Computed values

Task: estimate the HSE result for VAg3 (Pm-3m, No. 221) (at the lattice parameters of VPd3).
Answer: magnetic moment 0.95 Bohr magnetons per atom

Measurements on unstrained FePt (P4/mmm) find a net moment of 1.7 μB/atom.
Q: What does HSE give for L10 FePt (P4/mmm) (on the lattice of RuPt)?
A: The magnetic moment is 1.84 Bohr magnetons per atom.

Q: What does r²SCAN give for Ti4Cd3 (P6/mmm, No. 191) (at the lattice parameters of Ti4In3)?
A: The magnetic moment is 0.21 Bohr magnetons per atom.

Task: estimate the BLYP result for Co5Al (Amm2, No. 38).
Answer: magnetic moment 1.13 Bohr magnetons per atom

Q: What does OFR2 give for TiVRhGa (F-43m, No. 216)?
A: The magnetic moment is 0.75 Bohr magnetons per atom.

Q: What does r²SCAN give for CaCo2B2N (I4/mmm)?
A: The magnetic moment is 0.16 Bohr magnetons per atom.

Task: estimate the r²SCAN result for Cs2MoCl5 (P4/mmm, No. 123) (remark: not the ground state).
Answer: magnetic moment 0.38 Bohr magnetons per atom

Task: estimate the PBEsol+SOC result for Pt4Ni (I4/m, No. 87).
Answer: magnetic moment 0.18 Bohr magnetons per atom

Q: What does HSE12s give for Mn3HgTe4 (P1) (-3% uniaxial strain along [010])?
A: The magnetic moment is 0.00 Bohr magnetons per atom.

Q: What does r2SCAN+D3(BJ)-ATM give for Ti3AuN (Pm-3m) (+3% biaxial strain in the (001) plane)?
A: The magnetic moment is 0.21 Bohr magnetons per atom.

Q: What does HSE give for CsCl-type MnPd (under biaxial strain of +2.4% in the (001) plane) (remark: not the ground state)?
A: The magnetic moment is 2.37 Bohr magnetons per atom.

Task: estimate the rMS-RPBEl result for TiCu (Pmma, No. 51).
Answer: magnetic moment 0.43 Bohr magnetons per atom

Task: estimate the LDA result for MnWF6 (R-3, No. 148).
Answer: magnetic moment 0.38 Bohr magnetons per atom

Q: What does GGA-PBEsol give for Cd2MnS3 (P63mc, No. 186) (under biaxial strain of +1% in the (11-20) plane) (remark: not the ground state)?
A: The magnetic moment is 0.83 Bohr magnetons per atom.

Q: What does HSE12s give for NbVCN (P-6m2, No. 187)?
A: The magnetic moment is 0.38 Bohr magnetons per atom.

Task: estimate the r2SCAN0 result for WVTe4 (P-6m2, No. 187).
Answer: magnetic moment 0.17 Bohr magnetons per atom